DFT results

Crystal; Symmetry; System; Method; Remark; Result; observed
1T-TaS₂; P-3m1; -; MACE-MPA-0 (machine-learned potential); doubtful: it includes the strain energy of another functional's geometry; energy relative to the P-6m2 structure 23.78 meV/atom; -
CSe₂; P4₂/mnm; 1.5 GPa; r2SCAN0; -; calculated smallest direct gap 3.303 eV; -
GaIn₂Se₂S; P3m1; -; SevenNet-l3i5+D3(BJ) (machine-learned potential); -; "elastic constant C44 6.50 GPa; Poisson's ratio (Hill average) 0.329"; -
C4H6Cl10Si4; P-1; at 4 GPa; r2SCAN+D3(BJ); -; hole mass (harmonic mean over directions) 1.671 m_e; -
ordered GaSe₀.₅S₀.₅; R3m; R3m configuration, 50% heteroatomic pairs; r2SCAN+D3(BJ); -; energy of formation -0.74 eV per atom; -
Pb8S5Se3; C2/m; C2/m order with 46% unlike pairs; r2SCAN meta-GGA; -; "density 7.700 g/cm³; mean distance to the nearest neighbour 3.000 Å; lattice constant a 18.65 Å; lattice constant b 4.279 Å; lattice constant c 14.19 Å; β of the conventional cell 128.5 °"; -
Cr4SnS8; F-43m; spins parallel; HSE06 hybrid DFT; -; largest spin moment on one atom 3.026 μB; -
InHgAsS; R3m; -; PET-MAD-S 1.6 (machine-learned potential); without LO-TO splitting; top optical phonon 281 cm⁻¹; -
Sc4Ir3; R-3m; -; PET-OMat-S (machine-learned potential); -; energy of formation -0.92 eV per atom; -
Sr₂MgPBi; P4/mmm; -; r2SCAN meta-GGA; -; volume 32.8 Å³ per atom; -
ordered Mg₀.₂₅Zn₀.₅Hg₀.₂₅Se; Aem2; -; r2SCAN+D4; doubtful: it includes the strain energy of another functional's geometry; energy relative to the I-4 order 0.381 meV/atom; -
MgVF6; C2/m; -2% biaxial strain in the (100) plane; HSE06 hybrid DFT; -; "largest spin moment on one atom 0.822 μB; energy relative to the unstrained cell 2.901 meV/atom; mean in-plane stress, positive in tension -1.611 GPa"; -
SrZn2Au2Al2; R-3m; -; PET-OMat-S (machine-learned potential); -; energy of formation -0.39 eV per atom; -
alpha-KrF2; I4/mmm; at 1 GPa; DFT-LDA; doubtful; hole mass (harmonic mean over directions) 1.864 m_e; -
PbMg₂GeO₄; Cm; -; r2SCAN meta-GGA; -; energy of formation -1.82 eV per atom; -
Cu₃SnO₄; Amm2; -; r2SCAN meta-GGA; -; density of states within about 0.4 eV of the Fermi level 0.539 states/eV per atom; -
HfFe5; F-43m; +1% biaxial strain in the (001) plane; PET-OMat-S (machine-learned potential); -; volume 13.0 Å³ per atom; -
Ti₂MgC; R-3m; -; MS0; -; "density of states within about 0.2 eV of the Fermi level 0.522 states/eV per atom; mean Fermi velocity 3.029 10⁵ m/s"; -
HfSrGe₂O₆; F-43m; -; TASK; doubtful; hole mass (harmonic mean over directions) 1.310 m_e; -
C6H10Cl4N4Pd; P-1; -; HSE06+D3(BJ); doubtful: it includes the strain energy of another functional's geometry; energy of formation -0.27 eV per atom; -
Pt2Mo-type VNi2; Immm; +3.6% biaxial strain in the (001) plane; PET-OMAD-S (machine-learned potential); -; volume 11.5 Å³ per atom; unstrained VNi2 (Immm): volume 11.57 Å³/atom (diffraction)
TiFeCoGa; F-43m; -; AM05; -; volume 11.7 Å³ per atom; -
Cu3N; Pm-3m; -; B3LYP; -; calculated smallest direct gap 2.380 eV; Cu3N (Pm-3m): smallest direct gap 1.79 eV (direct Tauc gap, N-rich film sputtered in pure N2 at 3.5 Pa, surface oxidised, transmission)
HgCa₂O₃; P-3m1; -; DFT (PBEsol); -; energy of formation -2.14 eV per atom; -
Pd₅Co; R32; 12 GPa; PBEsol+DMFT; -; "largest lasting moment of a d shell in the paramagnet 1.880 μB; largest instantaneous moment of a d shell 2.025 μB"; -
SnCd₃Cu₂; Cmmm; -; PET-OMAD-S (machine-learned potential); -; volume 18.1 Å³ per atom; -
C₆H₁₂N₂O₄; P-1; -; MN15; -; calculated band gap 6.76 eV; -
Ta2WTiSe8; P-6m2; -; r2SCAN+D3(BJ); -; "density 7.786 g/cm³; mean distance to the nearest neighbour 2.569 Å; lattice constant a 3.417 Å; lattice constant c 25.85 Å; mean distance from the Ti site to its 6 nearest neighbours 2.549 Å"; -
HgPb₅O₆; C2/m; -; MACE-MPA-0 (machine-learned potential); -; energy of formation -0.96 eV per atom; -
TaAl₄C₅; I4/m; -; r2SCAN meta-GGA; -; "density 5.797 g/cm³; mean distance to the nearest neighbour 2.126 Å; lattice constant a 6.786 Å; lattice constant c 4.340 Å; mean distance from the Al site to its 6 nearest neighbours 2.152 Å"; -
IrGeTe4; P2/m; -; r2SCAN+rVV10; -; energy of formation -0.19 eV per atom; -
AlLi₂H₅; P4/mmm; -; HSE06 hybrid DFT; doubtful: it includes the strain energy of another functional's geometry; energy of formation -0.12 eV per atom; -